Computed values

## CdYb₂S₄ thiospinel
r²SCAN+D3 results
spin magnetic moment of Yb: 0.76 Bohr magnetons

## cubic zirconia in Fm3̄m
MS2 results
lattice parameter a: 5.084 Å
lab value: a = 5.07 Å (fluorite)

## perovskite KCoF3 in Pm-3m
revPBE results
formation energy: -2.11 eV atom⁻¹

## rhenium tetraboride in P6₃/mmc
rev-vdW-DF2 results
formation energy: -0.18 eV atom⁻¹

## TaCl4 in C2/m
r²SCAN+D4 results
formation energy: -1.62 eV atom⁻¹
lab value: formation enthalpy = -705 kJ/mol (monoclinic, 298 K)

## rhombohedral bismuth in R3̄m
vdW-DF3-opt2 results
shear modulus (isotropic average): 16.3 GPa
aggregate Young's modulus: 42.3 GPa
aggregate Poisson's ratio: 0.297
single-crystal elastic constant C11: 75.5 GPa
single-crystal elastic constant C12: 23.5 GPa
single-crystal elastic constant C13: 23.9 GPa
lab value: shear modulus = 12.7 GPa, Young's modulus = 33 GPa (rhomboedrisch), Poisson's ratio = 0.33 (isotropic), C11 = 63.4 GPa (at 290 K, by ultrasonic pulse echo overlap, on a single crystal), C12 = 24.9 GPa (trigonal, single crystal, 298 K, adiabatic), C13 = 24.5 GPa (single crystal, 301 K, adiabatic)

## CrAs in Pnma
HSE06+D3 results
single-crystal elastic constant C33: 160 GPa
single-crystal elastic constant C44: 116 GPa
single-crystal elastic constant C66: 54.1 GPa

## tetragonal barium carbide
DFT-r2SCAN results
formation energy: -0.09 eV atom⁻¹
lab value: formation enthalpy = -17.7 kcal/mol (298 K)

## B1 potassium iodide
HSEsol results
static relative permittivity: 5.2
lab value: static permittivity = 5.09 (290 K)

## Bi2ZnB2O7 in Pba2
optB86b-vdW results
lattice parameter a: 10.849 Å
cell length b: 10.980 Å
lattice constant c: 4.923 Å
lab value: a = 10.823, b = 11.016, c = 4.884 Å (293 K, diffraction, on the paper's own axes)

## szomolnokite (FeSO₄·H₂O)
vdW-DF3-opt2 results
V/N: 10.0 Å³ per atom
lab value: volume = 10.12 Å³/atom (diffraction)

## gamma-copper(I) iodide
PBE+D3 results
remark: of the electrons alone, at long wavelengths
index of refraction: 2.54
optical birefringence: 0.000
lab value: refractive index = 2.345 (marshite, at 589 nm)

## LiCa3OsO6 in R-3c
vdW-DF-cx results
longitudinal wave velocity vl: 6.07 km/s
transverse acoustic velocity: 3.43 km/s
Debye characteristic temperature: 497 K

## Mn₂BaP₂ in I4/mmm
r²SCAN+rVV10 results
V/N: 20.9 Å³ per atom
lab value: volume = 21.29 Å³/atom (diffraction)

## double perovskite barium gadolinium niobate in I4/m
DFT-PBE results
V/N: 15.6 Å³ per atom
lab value: volume = 15.33 Å³/atom (diffraction)

## α-Zr in P63/mmc
PBE+D3 results
lattice parameter a: 3.184 Å
lattice constant c: 5.114 Å
lab value: a = 3.22, c = 5.123 Å (hcp)